DFT results

Cr4Ta5 in I4/mmm, ε_biax = -2% in the (110) plane | r2SCAN (remark: doubtful) | energy relative to the unstrained structure 12.15 meV/atom
TiNb2Mn3 in P4/mmm, +1.2% uniaxial strain along [001] | r2SCAN | ⟨ε⊥⟩ -0.243 %
IrSnSe4 in P2/m, on the lattice of IrSnS4 | HSE06+D3(BJ) | average DOS within approximately ±0.2 eV of the Fermi level 0.213 states/eV per atom
Al2AuPd in P-3m1 | r2SCAN (remark: doubtful: two programs disagree under PBEsol) | elastic stiffness constant C33 199.3 GPa
NaSbO3 in Cmcm, +1% uniaxial strain along [010] | PBEsol | calculated smallest valence-to-conduction band gap at the same k-point 0.947 eV; vs experimental value: unstrained NaSbO3 (ilmenite, R-3): band gap = 3.6 eV
Ni5Pd3 in P4/mmm | r2SCAN | average DOS within approximately ±0.2 eV of the Fermi level 1.326 states/eV per atom | spin polarization near the Fermi level -78.01 % | maximum spin magnetic moment on a single atom 0.863 μB
wurtzite-derived Mg2N3P, +2.4% axial strain in the [010] direction | PBEsol | volume 10.9 Å³/atom; vs experimental value: unstrained Mg2N3P (Cmc21): volume = 10.87 Å³/atom (diffraction)
Ga2SeTe in P-3m1 | vdW-DF-cx | calculated smallest valence-to-conduction band gap at the same k-point 0.394 eV; vs experimental value: GaTe0.5Se0.5 (alloy, monoclinic, C2/m): band gap = 1.8 eV (nanostructure, photoluminescence)
Ag2F8RhSr in I-4m2, at 4 GPa | r2SCAN | volume 13.1 Å³/atom
In4AlP3As2 in Imm2 | PBE0 | calculated smallest valence-to-conduction band gap at the same k-point 1.779 eV
Cu2RhCo4Ni in P4/mmm | HLE17 | average DOS within approximately ±0.2 eV of the Fermi level 0.842 states/eV per atom | spin polarization near the Fermi level -70.62 % | maximum spin magnetic moment on a single atom 1.794 μB
Ga6La3ScY5 in F222 | r2SCAN (remark: doubtful: it includes the strain energy of another functional's geometry) | formation energy -0.52 eV/atom
SbSc2Se in R-3m, (11-20) in-plane biaxial strain of -3.6%, no out-of-plane cell relaxation | HSE06 | calculated energy gap 0.00 eV
CoF3K in P4/mmm | r2SCAN | cell length a 4.019 Å | lattice constant c 4.061 Å | density 3.924 g/cc | average nearest-neighbor distance ⟨dNN⟩ 2.180 Å | distance from potassium to the closest atom in its first coordination shell 2.842 Å | maximum first-shell bond length around potassium 2.857 Å; vs experimental value: CoF3K (perovskite, Pm-3m): density = 3.82 g/cm³
BaIO6Y in P312 | SevenNet-0 (machine-learned potential) | lowest zone-centre optic mode frequency (negative when imaginary) 63.90 cm^-1
CaIrP in Pmc21 | PET-OMat-S (machine-learned potential) | volume 19.7 Å³/atom
AlMn4Ti in F-43m, ε_biax = -3% in the (111) plane | r2SCAN | cell length a 6.555 Å | density 6.965 g/cc | average nearest-neighbor distance ⟨dNN⟩ 2.413 Å | distance from manganese to the closest atom in its first coordination shell 2.264 Å | maximum first-shell bond length around manganese 2.378 Å | lattice strain perpendicular to the (111) planes 3.097 %
Heusler Co2FeGa, ε_biax = -1.6% in the (001) plane | PET-OMat-S (machine-learned potential) | energy relative to the unstrained structure 3.717 meV/atom | mean in-plane stress σ∥ (positive = tensile) -3.084 GPa
Ca3SiO in Pnma, -2.25% uniaxial strain along [100] | MACE-MPA-0 (machine-learned potential) | volume 21.3 Å³/atom; vs experimental value: unstrained Ca3SiO (Pnma): volume = 20.98 Å³/atom (diffraction)
S7Se3TaTi4 in P3m1 | vdW-DF (remark: doubtful: it includes the strain energy of another functional's geometry) | formation energy -1.30 eV/atom
BaCaO6Ta2 in P4/mmm, using the BaSrTa2O6 cell parameters | r2SCAN | average DOS within approximately ±0.2 eV of the Fermi level 0.246 states/eV per atom
Au5Ni4 in C2/m, opposite spins on successive (010) layers | PBEsol | maximum spin magnetic moment on a single atom 0.000 μB | total energy minus that of the run with ferromagnetic starting moments 3.02 meV per Ni atom
Ca2Se4Ti in Cmmm | r2SCAN | electron effective mass m* 0.58 mₑ
wurtzite MgTe, +5.4% shear deformation between [1-100] and [11-20] | HSE06 | calculated smallest valence-to-conduction band gap at the same k-point 3.177 eV | hole conductivity effective mass (directional harmonic mean) 0.538 mₑ | energy relative to the unstrained structure 3.949 meV/atom | shear stress 0.697 GPa; vs experimental value: unstrained MgTe (β, wurtzite, P63mc): band gap = 3.49 eV (direct)
Li3Nb2S11 in C2/c | HSE06 | calculated energy gap 1.96 eV
Al2Ir3Mn in P-3m1, at 10 GPa | r2SCAN | volume 13.2 Å³/atom
Pd3Sn in P63/mmc, using the Ni3Sn cell parameters | TM | average DOS within approximately ±0.2 eV of the Fermi level 0.262 states/eV per atom
O8Sr3V2 in C2, (001) in-plane biaxial strain of +1.6%, no out-of-plane cell relaxation | SOGGA11 (remark: doubtful) | hole conductivity effective mass (directional harmonic mean) 2.940 mₑ
Pb2SnTe4Zn in P4/mmm | PBEsol | formation energy -0.23 eV/atom
Pb2Pd2Sr in P4/nmm | HSE06 | average DOS within approximately ±0.2 eV of the Fermi level 0.455 states/eV per atom
CCrNNb in C2/m | PBEsol | formation energy -0.58 eV/atom
Ti3Co2PtSi3 in Cm, +3% uniaxial strain along [001] | PBEsol | volume 14.7 Å³/atom